- LiNbO3-type MgTiO3 in R3c: r²SCAN (remark: without LO-TO splitting) highest zone-center phonon frequency 797 cm⁻¹ [observed: MgTiO3 (R-3): highest zone-centre phonon = 714 cm⁻¹ (powder, 293 K, Raman spectroscopy)]
- cubic FrCsPb2F6 in Fm-3m: HSE06 (remark: without LO-TO splitting) highest zone-center phonon frequency 413 cm⁻¹
- tetragonal Ru6ZnSi in P4/mmm: r²SCAN (remark: without LO-TO splitting) highest zone-center phonon frequency 268 cm⁻¹
- orthorhombic Rb2Cu2SSe in Amm2: r2SCAN+D3(BJ) (remark: without LO-TO splitting) highest zone-center phonon frequency 410 cm⁻¹